Q: What does r2SCAN give for monoclinic Na4Al2TaNbO10 [Pm]?
A: The volume is 12.1 Å³/atom.

Task: estimate the r2SCAN result for LaTaO4 [P21/c].
Answer: volume 13.7 Å³/atom
Experimentally, LaTaO4 (Cmc21) has a volume of 13.72 Å³/atom (diffraction).

Task: estimate the r2SCAN result for trigonal Ta5Be12Bi28 [P3m1].
Answer: volume 26.7 Å³/atom

Q: What does r2SCAN give for orthorhombic CsNaCaI3Br [Cmc21]?
A: The volume is 41.1 Å³/atom.

Task: estimate the r2SCAN result for AlSiAsO5 [P-1].
Answer: volume 12.8 Å³/atom

Q: What does r2SCAN give for monoclinic Cs2SnO3 (cesium stannate) [C2/m]?
A: The volume is 24.5 Å³/atom.

Q: What does r2SCANh give for trigonal Mo2Si2O7 [P-31m]?
A: The volume is 12.7 Å³/atom.

Task: estimate the r2SCAN result for Li3BaYCd2Sb4 [P3m1].
Answer: volume 26.9 Å³/atom

Q: What does r2SCAN give for tetragonal SrBi2Ti2Nb2O12 [P-4m2]?
A: The volume is 12.9 Å³/atom.

Task: estimate the HSE06+D3 result for AgCuBeSnTe4 [I-4].
Answer: volume 27.1 Å³/atom

Q: What does r2SCAN+U+rVV10 give for SrCu2O3 [Cmmm]?
A: The volume is 13.0 Å³/atom.

Task: estimate the r2SCAN+rVV10 result for GaAl2Si4As3 [R3m].
Answer: volume 21.6 Å³/atom

Q: What does r2SCAN give for Hf2Rh5PtB [P4/mmm]?
A: The volume is 14.4 Å³/atom.

Task: estimate the r2SCAN result for orthorhombic LaAlN2 [P212121].
Answer: volume 14.7 Å³/atom

Task: estimate the r2SCAN result for tetragonal LiBe2AlS4 [I-4].
Answer: volume 16.7 Å³/atom

Task: estimate the r2SCAN result for cubic ordered Rb0.5K0.5Au2 [F-43m].
Answer: volume 23.2 Å³/atom

Q: What does r2SCAN give for orthorhombic MgTiAs2O8 [Cmm2]?
A: The volume is 9.7 Å³/atom.

Task: estimate the r2SCAN result for Rb2CdZn2GeTe6 [P212121].
Answer: volume 34.6 Å³/atom

Q: What does r2SCAN+rVV10 give for Rb2Sn2O3 [R-3m]?
A: The volume is 22.6 Å³/atom.
Experiment gives it a volume of 23.07 Å³/atom (diffraction).

Task: estimate the r2SCANh result for orthorhombic Cs2HfGe3O9 [P212121].
Answer: volume 18.8 Å³/atom

Task: estimate the r2SCAN result for hexagonal NiGe (nickel germanide) [P63/mmc].
Answer: volume 13.8 Å³/atom
Measurements on NiGe (Pnma) find a volume of 13.40 Å³/atom (diffraction).

Task: estimate the r2SCAN result for LiPd2Cu2 [I4/mmm].
Answer: volume 12.8 Å³/atom

Q: What does r2SCAN give for tetragonal Ti4Nb3Ni [P4/mmm]?
A: The volume is 16.4 Å³/atom.

Task: estimate the r2SCAN+rVV10 result for Sr3Ag8TiNb3O13 [P-1].
Answer: volume 14.4 Å³/atom

Task: estimate the r2SCAN+rVV10 result for YAl3(BO3)3(OH)3 [R3].
Answer: volume 8.2 Å³/atom

Q: What does r2SCAN give for Sc3Ru4In [Im-3m]?
A: The volume is 16.3 Å³/atom.

Task: estimate the r2SCAN result for rhombohedral Ge3W2O12 [R-3c].
Answer: volume 15.7 Å³/atom

Task: estimate the HSEsol result for orthorhombic Be2PH [Cmcm].
Answer: volume 11.9 Å³/atom

Task: estimate the r2SCAN result for orthorhombic LiAu2Sb [Pmmn].
Answer: volume 18.4 Å³/atom

Q: What does r2SCAN give for rhombohedral LiGaTi2O6 [R3]?
A: The volume is 9.9 Å³/atom.

Task: estimate the r2SCAN result for monoclinic ordered Ge0.75Si0.25O2 [P21/c].
Answer: volume 8.9 Å³/atom

Q: What does r2SCAN+rVV10 give for orthorhombic AgInAlOF5 [Imma]?
A: The volume is 14.6 Å³/atom.